Simulation summary

AuPdSb (space group P4/nmm, #129) by r2SCAN+rVV10 -> average volume per atom 20.7 A^3/atom
ordered Sn₀.₁₂₅Si₀.₈₇₅ (space group P-43m, #215), -1% biaxial strain in the (001) plane by PBE -> average volume per atom 21.8 A^3/atom
Cd₂KO₃Rb (space group R-3m, #166), at 1 GPa by PET-MAD-S 1.6 (machine-learned potential) -> average volume per atom 24.9 A^3/atom
rutile TiO2 (space group P42/mnm), +1% biaxial strain in the (001) plane by LDA -> average volume per atom 10.2 A^3/atom; vs experiment: unstrained TiO2 (P42/mnm): volume = 10.41 Å³/atom (diffraction)
CTa (space group F-43m, #216) by r2SCAN -> average volume per atom 13.9 A^3/atom; vs experiment: CTa (Fm-3m): volume = 11.04 Å³/atom (diffraction)
C₃MoSi₂ (space group P3m1, #156) by rVV10 -> average volume per atom 11.5 A^3/atom
Ba₂O₆TiZr (space group P4/mmm, #123) by PBEsol+D3(BJ) -> average volume per atom 13.3 A^3/atom
InP₂Tl (space group P4/mmm, #123) by LDA -> average volume per atom 22.2 A^3/atom
Ca₂MoO₈W (space group C2, #5), -0.5% biaxial strain in the (010) plane by PBE -> average volume per atom 14.2 A^3/atom
CaF2-type CoSi₂ by PBE -> average volume per atom 12.8 A^3/atom; vs experiment: volume = 12.87 Å³/atom (diffraction)
NiMo (space group P2/m) by SevenNet-l3i5 (machine-learned potential) -> average volume per atom 13.3 A^3/atom
AlN₄Ti₃ (space group Pm-3m, #221) by PET-OMat-S (machine-learned potential) -> average volume per atom 9.4 A^3/atom